Computed values

Task: estimate the hybrid DFT (HSE06) result for the calcium magnesium arsenide CaMg5As4 (space group No. 164) (under biaxial strain of -1.5% in the (10-10) plane).
Answer: unit cell dimension c 13.63 angstrom, ρ 3.505 g/cm3, average distance from each atom to its closest neighbor 2.681 angstrom, smallest first-neighbour distance of calcium 3.030 angstrom, d_max from Ca to its first coordination shell 3.075 angstrom and lattice strain Δd/d_0 of the (10-10) planes 1.148 %

Task: estimate the DFT (r2SCAN) result for the tin sulfide Sn4S5 (space group No. 87) (under biaxial strain of +1.2% in the (110) plane).
Answer: unit cell dimension c 5.654 angstrom, ρ 4.717 g/cm3, average distance from each atom to its closest neighbor 2.680 angstrom, smallest first-neighbour distance of tin 2.664 angstrom, d_max from Sn to its first coordination shell 2.925 angstrom and lattice strain Δd/d_0 of the (110) planes -0.996 %

Experimentally, unstrained NbS (NiAs type, P63/mmc) has a = 3.32, c = 6.46 Å (298 K).
Task: estimate the DFT (r2SCAN) result for NiAs-type NbS (space group P63/mmc) (+1.5% biaxial strain in the (10-10) plane).
Answer: unit cell dimension c 6.727 angstrom, ρ 6.555 g/cm3, average distance from each atom to its closest neighbor 2.536 angstrom, smallest first-neighbour distance of niobium 2.536 angstrom, d_max from Nb to its first coordination shell 2.542 angstrom and lattice strain Δd/d_0 of the (10-10) planes -1.570 %

Task: estimate the DFT (r2SCAN) result for the rubidium cadmium bismuth fluoride RbCdBiF6 (space group No. 149) (remark: doubtful: two programs disagree under PBEsol).
Answer: unit cell dimension c 5.702 angstrom

Task: estimate the DFT (r2SCAN) result for the indium chromium oxide InCrO2 (space group No. 166) (under biaxial strain of +1% in the (11-20) plane).
Answer: unit cell dimension c 19.69 angstrom, ρ 6.425 g/cm3, average distance from each atom to its closest neighbor 2.071 angstrom, smallest first-neighbour distance of indium 2.276 angstrom, d_max from In to its first coordination shell 2.276 angstrom and lattice strain Δd/d_0 of the (11-20) planes -0.542 %

Q: What does hybrid DFT (HSE06) give for B3KS5 (space group No. 1) (+1.2% uniaxial deformation along [010]) (remark: doubtful: two programs disagree under PBEsol)?
A: The unit cell dimension c is 6.349 angstrom.

Q: What does hybrid DFT (HSE06) give for F2Ga2MoO8W (space group No. 115) (+0.8% uniaxial deformation along [100])?
A: The unit cell dimension c is 4.020 angstrom, the ρ is 5.241 g/cm3, the average distance from each atom to its closest neighbor is 1.807 angstrom, the smallest first-neighbour distance of fluorine is 1.936 angstrom, the d_max from F to its first coordination shell is 2.085 angstrom and the strain averaged over the two transverse directions is -0.245 %.

Q: What does DFT (r2SCAN) give for CuLa2LiO2S2 (space group No. 115) (under biaxial strain of +0.8% in the (100) plane)?
A: The unit cell dimension c is 8.629 angstrom, the ρ is 5.329 g/cm3, the average distance from each atom to its closest neighbor is 2.383 angstrom, the smallest first-neighbour distance of oxygen is 2.358 angstrom, the d_max from O to its first coordination shell is 2.374 angstrom and the lattice strain Δd/d_0 of the (100) planes is -0.426 %.

Q: What does DFT-PBEsol give for AgMgO3SV (space group No. 1) (remark: doubtful)?
A: The unit cell dimension c is 5.373 angstrom.

Task: estimate the DFT (r2SCAN) result for B2BaO6Zr (space group No. 148) (remark: doubtful).
Answer: unit cell dimension c 16.95 angstrom

Task: estimate the DFT (r2SCAN) result for LaRh2Si2N (space group I4/mmm) (+3% biaxial strain in the (100) plane).
Answer: unit cell dimension c 12.08 angstrom, ρ 7.038 g/cm3, average distance from each atom to its closest neighbor 2.141 angstrom, smallest first-neighbour distance of lanthanum 2.849 angstrom, d_max from La to its first coordination shell 2.849 angstrom and lattice strain Δd/d_0 of the (100) planes -2.979 %

Task: estimate the DFT (r2SCAN) result for TaGa (space group P21/m) (remark: doubtful).
Answer: unit cell dimension c 5.248 angstrom

Q: What does DFT (r2SCAN) give for BeCu2S4Si (space group No. 121) (under biaxial strain of +2% in the (100) plane)?
A: The unit cell dimension c is 10.81 angstrom, the ρ is 3.596 g/cm3, the average distance from each atom to its closest neighbor is 2.194 angstrom, the smallest first-neighbour distance of silicon is 2.165 angstrom, the d_max from Si to its first coordination shell is 2.165 angstrom and the lattice strain Δd/d_0 of the (100) planes is -2.243 %.

Q: What does DFT (r2SCAN) give for BiCa2Rb2Sb (space group No. 99) (-3% uniaxial deformation along [100])?
A: The unit cell dimension c is 8.692 angstrom, the ρ is 3.895 g/cm3, the average distance from each atom to its closest neighbor is 3.370 angstrom, the smallest first-neighbour distance of rubidium is 3.774 angstrom, the d_max from Rb to its first coordination shell is 4.918 angstrom and the strain averaged over the two transverse directions is 0.663 %.

In experiments on unstrained PdTe (NiAs type, P63/mmc), a = 4.152, c = 5.672 Å (298 K). In experiments on unstrained PdTe (kotulskite, nickeline type, P63/mmc), the density is 9.18 g/cm³.
Task: estimate the DFT (r2SCAN) result for hexagonal PdTe (under biaxial strain of -2.4% in the (10-10) plane).
Answer: unit cell dimension c 5.598 angstrom, ρ 9.082 g/cm3, average distance from each atom to its closest neighbor 2.775 angstrom, smallest first-neighbour distance of tellurium 2.775 angstrom, d_max from Te to its first coordination shell 2.856 angstrom and lattice strain Δd/d_0 of the (10-10) planes 3.319 %

Q: What does hybrid DFT (HSE06) give for AsCuGa2S2 (space group No. 119) (-2% uniaxial deformation along [100])?
A: The unit cell dimension c is 16.53 angstrom, the ρ is 4.713 g/cm3, the average distance from each atom to its closest neighbor is 2.340 angstrom, the smallest first-neighbour distance of sulfur is 2.324 angstrom and the strain averaged over the two transverse directions is 0.531 %.

Q: What does r2SCAN+D3(BJ) give for Ga3Ge3S2Sb3Se (space group No. 157) (+2% uniaxial deformation along [11-20])?
A: The unit cell dimension c is 7.889 angstrom, the ρ is 4.892 g/cm3, the average distance from each atom to its closest neighbor is 2.467 angstrom, the smallest first-neighbour distance of antimony is 2.598 angstrom, the d_max from Sb to its first coordination shell is 2.613 angstrom and the strain averaged over the two transverse directions is -0.679 %.

Task: estimate the hybrid DFT (HSE06) result for the potassium sodium sulfide KNaS (space group No. 194) (remark: doubtful: two programs disagree under PBEsol).
Answer: unit cell dimension c 8.102 angstrom

Experimentally, AgSnF6 (P-1) has a = 5.204, b = 5.253, c = 5.632 Å (powder, on the paper's own axes).
Task: estimate the DFT (r2SCAN) result for the silver tin fluoride AgSnF6 (space group No. 2).
Answer: unit cell dimension c 5.673 angstrom, ρ 4.829 g/cm3, average distance from each atom to its closest neighbor 1.991 angstrom, smallest first-neighbour distance of tin 1.934 angstrom and d_max from Sn to its first coordination shell 2.002 angstrom

Q: What does DFT (r2SCAN) give for Zn2OS (space group I-42d) (-2.4% biaxial strain in the (100) plane)?
A: The unit cell dimension c is 9.684 angstrom, the ρ is 4.946 g/cm3, the average distance from each atom to its closest neighbor is 2.068 angstrom, the smallest first-neighbour distance of sulfur is 2.302 angstrom, the d_max from S to its first coordination shell is 2.311 angstrom and the lattice strain Δd/d_0 of the (100) planes is 3.211 %.

Task: estimate the hybrid DFT (HSE06) result for the thallium copper oxide TlCu3O2 (space group No. 164) (remark: doubtful: two programs disagree under PBEsol).
Answer: unit cell dimension c 4.194 angstrom

Task: estimate the hybrid DFT (HSE06) result for the magnesium silver tin selenide MgAg2SnSe4 (space group No. 121) (under biaxial strain of +1% in the (100) plane).
Answer: unit cell dimension c 12.60 angstrom, ρ 5.042 g/cm3, average distance from each atom to its closest neighbor 2.590 angstrom, smallest first-neighbour distance of magnesium 2.611 angstrom, d_max from Mg to its first coordination shell 2.611 angstrom and lattice strain Δd/d_0 of the (100) planes -1.462 %

Task: estimate the hybrid DFT (HSE06) result for Al2GaNP2 (space group No. 156) (under biaxial strain of +0.5% in the (0001) plane) (remark: doubtful: the cell may not be fully relaxed).
Answer: unit cell dimension c 8.992 angstrom and lattice strain Δd/d_0 of the (0001) planes -0.134 %

Q: What does DFT (r2SCAN) give for NaCO3 (space group R-3c) (remark: doubtful: two programs disagree under PBEsol)?
A: The unit cell dimension c is 17.24 angstrom.

When unstrained BaO3Ti (R3m) is measured, a = 5.654, c = 6.954 Å (diffraction). When unstrained BaO3Ti (phase not stated) is measured, the density is 6.02 g/cm³ (with 0.45 wt% Fe2O3).
Task: estimate the DFT (r2SCAN) result for rhombohedral BaO3Ti (space group No. 160) (under biaxial strain of +3% in the (10-10) plane).
Answer: unit cell dimension c 7.194 angstrom, ρ 5.699 g/cm3, average distance from each atom to its closest neighbor 2.052 angstrom, d_max from Ba to its first coordination shell 3.117 angstrom and lattice strain Δd/d_0 of the (10-10) planes -1.373 %

In the lab, O5V2 (Pmmn) shows a = 3.564, b = 11.512, c = 4.368 Å (292 K, diffraction, on the paper's own axes).
Task: estimate the DFT (r2SCAN) result for orthorhombic O5V2 (space group No. 59) (remark: doubtful: two programs disagree under PBEsol).
Answer: unit cell dimension c 4.374 angstrom

Experimentally, unstrained GeO4Zr (scheelite type, I41/a) has a = 4.87, c = 10.57 Å.
Q: What does hybrid DFT (HSE06) give for scheelite GeO4Zr (under biaxial strain of -0.8% in the (100) plane)?
A: The unit cell dimension c is 10.47 angstrom, the ρ is 6.127 g/cm3, the average distance from each atom to its closest neighbor is 1.827 angstrom, the smallest first-neighbour distance of oxygen is 1.764 angstrom, the d_max from O to its first coordination shell is 1.766 angstrom and the lattice strain Δd/d_0 of the (100) planes is 0.621 %.

Q: What does DFT (r2SCAN) give for GeHfSe4 (space group No. 88) (+1.2% uniaxial deformation along [100])?
A: The unit cell dimension c is 13.91 angstrom, the ρ is 6.841 g/cm3, the average distance from each atom to its closest neighbor is 2.485 angstrom, the smallest first-neighbour distance of hafnium is 2.711 angstrom, the d_max from Hf to its first coordination shell is 2.901 angstrom and the strain averaged over the two transverse directions is -0.359 %.

Q: What does DFT (r2SCAN) give for the cesium zinc bismuth fluoride CsZnBiF6 (space group No. 149) (under biaxial strain of -1.5% in the (10-10) plane)?
A: The unit cell dimension c is 6.261 angstrom, the ρ is 4.653 g/cm3, the average distance from each atom to its closest neighbor is 2.171 angstrom, the smallest first-neighbour distance of zinc is 2.037 angstrom, the d_max from Zn to its first coordination shell is 2.048 angstrom and the lattice strain Δd/d_0 of the (10-10) planes is 1.728 %.

As measured, unstrained AlCV2 (MAX phase, P63/mmc) has a = 2.91, c = 13.19 Å. As measured, unstrained AlCV2 (P63/mmc) has a density of 4.87 g/cm³ (theoretical density from lattice parameters).
Task: estimate the DFT (r2SCAN) result for AlCV2 MAX phase (space group No. 194) (under biaxial strain of -1% in the (11-20) plane).
Answer: unit cell dimension c 12.98 angstrom, ρ 5.017 g/cm3, average distance from each atom to its closest neighbor 2.172 angstrom, smallest first-neighbour distance of aluminum 2.701 angstrom, d_max from Al to its first coordination shell 2.903 angstrom and lattice strain Δd/d_0 of the (11-20) planes 0.574 %

Q: What does DFT (r2SCAN) give for the yttrium cobalt phosphide YCo2P2 (space group No. 139) (under biaxial strain of -0.8% in the (100) plane)?
A: The unit cell dimension c is 9.273 angstrom, the ρ is 6.566 g/cm3, the average distance from each atom to its closest neighbor is 2.361 angstrom, the smallest first-neighbour distance of cobalt is 2.212 angstrom, the d_max from Co to its first coordination shell is 2.227 angstrom and the lattice strain Δd/d_0 of the (100) planes is 0.418 %.

Task: estimate the DFT (r2SCAN) result for F3K3O3Te (space group No. 146) (remark: doubtful: two programs disagree under PBEsol).
Answer: unit cell dimension c 15.06 angstrom